formula & space group & case & theory & remark & highest Γ-point phonon frequency [cm^-1] & observed \\
\hline
Sr$_2$BN$_2$I & No. 166 & - & GGA-PBEsol & without LO-TO splitting & 1717 & - \\
LaB$_6$ & No. 221 & - & r²SCAN & without LO-TO splitting & 1257 & highest zone-centre phonon = 1234 cm⁻¹ (powder, Raman scattering) \\
ordered Ge$_{0.5}$Si$_{0.5}$O$_2$ & No. 31 & [001], [100] shear strain component = +4.5% & GGA-PBEsol & without LO-TO splitting & 898 & - \\
CsCl-type LaCd & - & - & PET-OMat-S (machine-learned potential) & without LO-TO splitting & 97 & - \\
TiNbAlC & P-6m2 & - & PET-MAD-S 1.6 (machine-learned potential) & without LO-TO splitting & 651 & - \\
Co2PtNi & Pmmm & - & EAM (force field) & without LO-TO splitting & 289 & - \\
tetragonal HfO$_2$ & - & -1% (001) biaxial strain & GGA-PBEsol & without LO-TO splitting & 696 & unstrained HfO2 (monoclinic, P21/c): highest zone-centre phonon = 774 cm⁻¹ (highest Raman-active mode, Raman spectroscopy) \\
ordered MgS$_{0.5}$Se$_{0.5}$ & No. 115 & - & GGA-PBE & without LO-TO splitting & 322 & - \\
HfS$_2$ & - & freestanding sheet, uniaxially strained in-plane by +0.75%, normal to a shortest lattice vector & GGA-PBE & without LO-TO splitting & 314 & - \\
cubic CsSnBr3 & Pm-3m & -2% uniaxial strain along [110] & GGA-PBE & without LO-TO splitting & 43 & - \\
RuCo6 & Cmcm & - & PET-OMat-S (machine-learned potential) & without LO-TO splitting & 320 & - \\
VHf$_3$B$_4$ & No. 6 & - & PET-OMat-S (machine-learned potential) & without LO-TO splitting & 716 & - \\
wurtzite CdO & No. 186 & - & PBE+D3(BJ) & without LO-TO splitting & 431 & CdO (rocksalt, Fm-3m): highest zone-centre phonon = 262 cm⁻¹ (infrared measurements) \\
Cs2BaHfS4 & P-3m1 & - & PET-OMat-S (machine-learned potential) & without LO-TO splitting & 261 & - \\
Ge & - & - & GFN1-xTB (tight binding) & without LO-TO splitting & 227 & highest zone-centre phonon = 301 cm⁻¹ (diamond type, Raman scattering) \\
ZnCdMg$_2$O$_4$ & No. 123 & - & MACE-MPA-0 (machine-learned potential) & without LO-TO splitting & 535 & - \\
ZnHgCdS$_3$ & No. 156 & -3.6% biaxial strain in (0001), no Poisson relaxation & GGA-PBEsol & without LO-TO splitting & 359 & - \\
NaCl-type LuTe & - & - & revPBE & without LO-TO splitting & 139 & - \\
Co4HfVSi4 & Cmmm & - & PET-OMat-S (machine-learned potential) & without LO-TO splitting & 530 & - \\
InP & - & - & PBE+D3(BJ) & without LO-TO splitting & 297 & highest zone-centre phonon = 305 cm⁻¹ (zinc blende, single crystal, 300 K, Raman scattering) \\
ordered Hf$_{0.5}$Zr$_{0.5}$Se$_2$ & - & freestanding sheet & PET-MAD-S 1.6 (machine-learned potential) & without LO-TO splitting & 245 & - \\
GaAuSTe & No. 6 & - & PET-OMat-S (machine-learned potential) & without LO-TO splitting & 316 & - \\
In5BN6 & P3m1 & - & PET-MAD-S 1.6 (machine-learned potential) & without LO-TO splitting & 1214 & - \\
TaVCo2 & P4/mmm & - & PET-OMat-S (machine-learned potential) & without LO-TO splitting & 252 & - \\